compound, symmetry, system, theory, remark, result, expt.
MoO3, R3c, -, r²SCAN, -, V/N 13.5 Å^3/atom, MoO3 (Pnma): volume 12.69 Å³/atom (diffraction)
CoReN2, P-6m2, -, r²SCAN, the magnetic order is undecided, maximum atomic magnetic moment μ_max 1.93 μ_B; net magnetization 0.55 T; unsigned degree of spin polarisation at E_F 86 %; energetic preference for ferromagnetism over the lowest-lying alternative ordering 0.0 meV per magnetic atom, -
Hf2Cd2N, P-3m1, -, r²SCAN, -, magnetic moment 0.00 Bohr magnetons per atom, -
Ru2Al2Ge, I4/mmm, -, r²SCAN, -, formation energy per atom -0.51 eV per atom, -
Ti2TaFe6AlSi2, Immm, -, HSE06, -, calculated energy band gap 1.88 eV, -
ZnHPTeO6, P21, -, r2SCAN+D4, -, magnetic moment 0.00 Bohr magnetons per atom, -
Cs2NdTbTe4, P2/c, -, "the study of doping limits (r2SCAN, against HSE06's band edges)", -, CBM energy minus n-type Fermi-level pinning energy -0.88 eV; E_F − E_V at the p-type doping limit -0.38 eV, -
Ni4GaSi7, P-43m, hydrogen at an interstitial site (H_{i}), LDA, -, binding energy E_b of one inserted H atom -1.26 eV; change in cell volume induced by one extra hydrogen atom 4.8 Å3; change in total magnetic moment of the cell on adding one H atom 0.00 μ_B, -
Cu2O3, R-3c, -, HSE06, -, maximum atomic magnetic moment μ_max 1.05 μ_B; net magnetization 0.00 T; energetic preference for ferromagnetism over the lowest-lying alternative ordering -52 meV per magnetic atom, -
PbCu16Be7Ge8Te32, P1, -, HSEsol, -, V/N 25.6 Å^3/atom, -
Sr3Sn, Pnma, -, r²SCAN, -, V/N 42.8 Å^3/atom, -
Hf2Pt2N, P-3m1, -, r²SCAN, -, V/N 15.8 Å^3/atom, -
Ti2CuAl5, P4/mmm, -, r²SCAN, -, V/N 14.9 Å^3/atom, -
BiCdSbO6, P312, -, r²SCAN, -, formation energy per atom -1.25 eV per atom, -
Sc2Os3Al, P63/mmc, -, r²SCAN, -, D_calc 11.55 g/cm³; signed distance to the hull of all other phases (positive above) 37 meV/atom; E_coh 6.49 eV per atom; DOS at the Fermi level 0.87 per eV per atom, -
HfZrSi2O8, I-4m2, sulfur substituting for silicon (S_{Si}), "the study of a defect (r2SCAN, against HSE06's band edges)", -, defect formation energy at mid-gap under the most favorable growth conditions 1.43 eV, -
KBiO3, Pn-3, -, r²SCAN, -, V/N 16.9 Å^3/atom, -
NiPt3Si4, P21/m, "(210) surface, no spin", r²SCAN, -, surface formation energy 1.42 J/m2, -
Ba6Ti4O13(O2), Pm, -, r2SCAN+rVV10, -, D_calc 5.84 g/cm³; signed distance to the hull of all other phases (positive above) 34 meV/atom; E_coh 6.29 eV per atom, -
TaSe2, Ama2, -, r2SCAN+D4, -, maximum atomic magnetic moment μ_max 0.41 μ_B; net magnetization 0.00 T; energetic preference for ferromagnetism over the lowest-lying alternative ordering -12 meV per magnetic atom, -
Li2CuAs, P63/mmc, -, rev-vdW-DF2, -, D_calc 4.25 g/cm³; signed distance to the hull of all other phases (positive above) -13 meV/atom; DOS at the Fermi level 0.08 per eV per atom, -
Co3Sb, Cmcm, -, r²SCAN, -, magnetic moment 1.32 Bohr magnetons per atom, -
Ta(SeO3)F3, P3, -, vdW-DF-cx, -, calculated direct band gap 4.39 eV, -
NbI2, I-4m2, -, "a learned potential, on slabs that it relaxed and DFT didn't", -, "average surface energy of the equilibrium crystal shape from slabs relaxed with a machine-learned potential rather than DFT 0.13 J/m2; surface area share of the dominant form in the equilibrium morphology (slabs relaxed by ML potential, not DFT) 76 %; equilibrium crystal shape (ECS) flatness (slabs relaxed by ML potential, not DFT) 1.47; elongation of the Wulff construction from slabs optimized with a machine learning interatomic potential but not with DFT 1; ECS sphericity from MLFF-relaxed slabs without DFT relaxation 0.87", -